First-principles data

With HSE06, we obtain for gamma-TaNO a calculated energy gap of 3.40 eV. As measured, TaNO (C2/m) has an optical gap of 2.15 eV (roughly, at an unstated temperature).

With ωB97X, we obtain for CdI2-type silicon disulfide in P-3m1 (+1% uniaxial strain along [11-20]) a calculated energy gap of 6.77 eV.

Calculations on 2H-tungsten disulfide in P63/mmc with vdW-DF yield a calculated energy gap of 1.18 eV. Experiment gives it a band gap of 1.35 eV (indirect).

With DD-r²SCANH, we obtain for B3N2As in I-4m2 (+1.5% uniaxial strain along [110]) a calculated energy gap of 1.93 eV.

Calculations on L12 VPd3 with rev-vdW-DF2 yield a calculated energy gap of 0.00 eV.

Calculations on Nb4Ta3TiSi4 in C2/m with r2SCAN yield a calculated energy gap of 0.00 eV.

Calculations on SrCu2Si2 in I4/mmm with WC yield a calculated energy gap of 0.00 eV.

With HSE06, we obtain for SrSi2 (strontium disilicide) in P-3m1 a calculated energy gap of 0.00 eV. As measured, SrSi2 (SrSi2 type, P4332) has a band gap of 0.04 eV (thermal gap from carrier density at 180-300 K, Hall carrier density).

With HSE06+D3(BJ), we obtain for YBiSe2F2 in Pm a calculated energy gap of 2.71 eV.

With HSE06+D3(BJ), we obtain for SnS2 (tin disulfide) in R-3m (-1.6% biaxial strain in the (0001) plane) a calculated energy gap of 2.29 eV. Measurements on unstrained SnS2 (P-3m1) find a band gap of 2.28 eV (single crystal, XPS and inverse photoemission).

With HSE03, we obtain for YCu4Ga2 in I4/mmm a calculated energy gap of 0.00 eV.

With HSE06, we obtain for LaFeF6 in Fm-3m (-1.6% biaxial strain in the (110) plane) a calculated energy gap of 5.15 eV.